DFT results

- BrClIn2O2 [Pmm2], keeping the Tl2O2ClBr lattice: HSE06+D3 average nearest-neighbor distance 2.315 Å, average distance from the In site to its first coordination shell 2.285 Å
- BGaV2 [P63/mmc]: r2SCAN+rVV10 density of states N(E) averaged over approximately EF ± 0.2 eV 0.338 states/eV per atom
- GeO4W [Pnna]: r2SCAN lattice parameter along the a axis 5.546 Å, cell length b 11.42 Å, lattice parameter c 4.986 Å, density ρ 6.743 g/cm³, average nearest-neighbor distance 1.866 Å, min. W–1NN distance 1.809 Å
- dimolybdenum phosphide [I4/mcm]: SG4 volume per atom 13.8 Å3/atom
- corundum-type In2O3 [R-3c], -1.5% uniaxial strain along [1-100]: PBEsol average electron effective mass 0.15 m₀; vs observed: unstrained In2O3 (cubic, Ia-3): electron mass 0.3 m_e
- CaO10Si4Sr [P1]: MACE-MPA-0 (machine-learned potential) (remark: doubtful) GH 68.22 GPa, Hill Young's modulus EH 180.2 GPa, Poisson's ratio νH in the Hill approximation 0.321, polycrystalline P-wave velocity 8.146 km s⁻¹, polycrystalline transverse sound velocity 4.187 km s⁻¹, Debye temperature from elastic wave velocities 634.1 K
- barium dititanate [Pnma], under biaxial strain of +1.5% in the (100) plane, other dimensions fixed: HSE06 theoretical band gap Eg 4.45 eV; vs observed: unstrained BaTi2O5 (C2): band gap 3.4 eV (single crystal, optical absorption edge)
- Al2Co3 [P4/mmm], (001)-plane biaxial strain: +0.5%: SevenNet-0 (machine-learned potential) strain energy per atom 0.327 meV/atom, mean in-plane normal stress in the tension-positive convention 0.915 GPa
- La2GaAl2Sb [P-6m2]: LAK (remark: doubtful: it includes the strain energy of another functional's geometry) formation energy from the elements -0.67 eV/atom
- KN2Nb [Fd-3m]: mBEEF formation energy from the elements -0.92 eV/atom
- SnSr2Te5 [Cm]: TM density of states N(E) averaged over approximately EF ± 0.2 eV 0.105 states/eV per atom
- GaN2NiTi4 [P-6m2]: PBEsol density of states N(E) averaged over approximately EF ± 0.2 eV 0.708 states/eV per atom
- potassium pentaselenide [C2/m], 2 GPa: MGGAC average electron effective mass 0.46 m₀
- Co3Pu4Y [I4/mcm]: PBEsol (remark: doubtful) density ρ 13.55 g/cm³, average nearest-neighbor distance 2.644 Å, lattice parameter along the a axis 10.19 Å, lattice parameter c 5.866 Å, mean Y-site bond distance (CN = 6) 2.830 Å
- B4CCl6O [R3m], shear strain of +1.5% between the [0001] and [11-20] directions: rev-vdW-DF2 (remark: doubtful: the result may have an error that comes from the set-up or the analysis) directionally averaged hole effective mass (harmonic mean) 5.242 m₀
- Fe2Ni3Pd4 [C2/m]: PET-OMat-S (machine-learned potential) B0 128 GPa